DFT results

## Ti2WSn intermetallic in Cmcm, no. 63
DFT (PBEsol) results
cell volume per atom: 16.7 Å³ per atom

## AlGaPbBr6 (aluminum gallium lead bromide) in R3, no. 146, +0.5% strain applied along the [11-20] axis
r²SCAN+D3(BJ) results
cell volume per atom: 33.5 Å³ per atom

## BaAg2GeS4 in I222, no. 23
DFT (r2SCAN) results
cell volume per atom: 23.9 Å³ per atom
measured: BaAg2GeS4 (I-42m): volume = 23.36 Å³/atom (diffraction)

## NaLaIn2I6 (sodium lanthanum indium iodide) in R3, no. 146
DFT (PBEsol) results
cell volume per atom: 43.1 Å³ per atom

## CoNi2Rh3Al6 intermetallic in Pm, no. 6
DFT (r2SCAN) results
cell volume per atom: 12.5 Å³ per atom

## TiNbAlC (titanium niobium aluminum carbide) in P63mc, no. 186
DFT (PBEsol) results
cell volume per atom: 13.9 Å³ per atom

## Ba2SrWSe6 (barium strontium tungsten selenide) in C2/m, no. 12
PET-MAD-S 1.6 (machine-learned potential) results
cell volume per atom: 30.2 Å³ per atom

## Nb9AsO25 in P4/n, no. 85
DFT (r2SCAN) results
cell volume per atom: 13.5 Å³ per atom

## KUCuS3 (potassium uranium copper sulfide) in Cmcm, no. 63, +1% strain applied along the [001] axis
CHGNet 0.3.0 (machine-learned potential) results
cell volume per atom: 23.8 Å³ per atom
measured: unstrained KUCuS3 (Cmcm): volume = 23.66 Å³/atom (293 K, diffraction)

## SnSb3 (tin antimonide) in R-3m, no. 166
hybrid DFT (HSE06) results
cell volume per atom: 30.4 Å³ per atom

## Ag5Al4 intermetallic in I4/mmm, no. 139
EAM (force field) results
cell volume per atom: 16.7 Å³ per atom

## CdHg2Zn2S5 (cadmium mercury zinc sulfide) in R3m, no. 160, at p = 8 GPa
DFT (PBEsol) results
cell volume per atom: 20.5 Å³ per atom